According to SevenNet-0 (machine-learned potential), ZnS [P6₃mc, No. 186] (under 10 GPa) has a volume of 18.1 Å³/atom. In the lab, ZnS (10-layer polytype, P63mc) at ambient pressure shows a volume of 19.76 Å³/atom (diffraction). At the DFT-LDA level, Ca₆Te₂Se₃ [C2/m, No. 12] shows a volume of 28.5 Å³/atom. At the SCAN+rVV10 level, TiCoGe2Si2 [R3m] shows a volume of 15.1 Å³/atom. According to PET-OMAD-S (machine-learned potential), NbWGe [P6̄2m, No. 189] has a volume of 15.8 Å³/atom. According to B3LYP, BAl6P6As [R3m] has a volume of 20.1 Å³/atom. According to PET-OMat-S+D3(BJ) (machine-learned potential), wurtzite MgSe has a volume of 25.9 Å³/atom. According to rVV10, Hf₄TeSe₃ [I4mm, No. 107] has a volume of 22.5 Å³/atom. According to N12, CuHg2GaTe3S [Cm] has a volume of 28.5 Å³/atom. At the CHGNet 0.3.0+D3(BJ) (machine-learned potential) level, LiHgBr₃ [C2/m, No. 12] (+0.5% equibiaxial strain in (001)) shows a volume of 28.6 Å³/atom. According to WC, SrZnC₂O₆ [R3̄, No. 148] (+1.5% equibiaxial strain in (101̄0)) has a volume of 11.7 Å³/atom. According to PET-MAD-S 1.6 (machine-learned potential), Hf₂InS [R3m, No. 160] has a volume of 19.8 Å³/atom. At the GGA-PBEsol level, Mn₂InAl [P4/mmm, No. 123] shows a volume of 14.4 Å³/atom. At the DFT-LDA level, Pb₃Ge₅ [Pmm2, No. 25] shows a volume of 27.2 Å³/atom. At the DFT-LDA level, MgAu₃B [Pm3̄m, No. 221] shows a volume of 16.1 Å³/atom. According to GGA-PBEsol, AlSn3Cu2 [Fmm2] (-1.2% uniaxial strain along [010]) has a volume of 18.7 Å³/atom. At the GGA-PBEsol level, NiB [I41/amd] shows a volume of 7.9 Å³/atom. Measurements on NiB (Cmcm) find a volume of 8.02 Å³/atom (diffraction). According to vdW-DF3-opt1, InGaSTe [P3m1, No. 156] has a volume of 27.8 Å³/atom. According to r2SCAN+D3(BJ), Li₂HfBr₆ [P3̄1m, No. 162] has a volume of 26.6 Å³/atom. According to SevenNet-0 (machine-learned potential), RuWCN [Amm2] has a volume of 10.8 Å³/atom. At the GGA-PBEsol level, K₂Na₂MgZn₃P₄ [Fmm2, No. 42] shows a volume of 21.1 Å³/atom. According to GGA-PBEsol, wurtzite-derived ZnSiN₂ (+0.5% equibiaxial strain in (001)) has a volume of 10.3 Å³/atom. At the HSE level, ZrPd₂Mg [P6₃/mmc, No. 194] shows a volume of 17.8 Å³/atom. At the HSE level, Li₅GaO₄ [P2/m, No. 10] shows a volume of 8.1 Å³/atom. Experimentally, Li5GaO4 (Pbca) has a volume of 9.60 Å³/atom (diffraction). According to r²SCAN, RaSnCl₅F [Cm, No. 8] has a volume of 27.2 Å³/atom. At the r²SCAN level, MgHg₂BeZn₂S₆ [Cm, No. 8] shows a volume of 21.0 Å³/atom. At the GGA-PBEsol level, CaLi₂Zn₂ [I4/mmm, No. 139] shows a volume of 19.7 Å³/atom. According to PET-OMat-S (machine-learned potential), Hg₇S₃SeTe₃ [R3m, No. 160] has a volume of 31.7 Å³/atom. According to DFT-LDA, CdPb₂As₂ [R3̄m, No. 166] has a volume of 24.9 Å³/atom. At the r²SCAN level, K₂Na₂GeO₄ [C2/m, No. 12] shows a volume of 14.5 Å³/atom. At the GGA-PBEsol level, Ti₃Mo₃Si₄ [Amm2, No. 38] shows a volume of 14.4 Å³/atom. According to GGA-PBEsol, Zr6GaSi [Pm-3] has a volume of 19.7 Å³/atom. At the PET-OMat-S (machine-learned potential) level, Ba₂Ag₅LaSe₅S [Cm, No. 8] (-0.5% equibiaxial strain in (010)) shows a volume of 26.5 Å³/atom.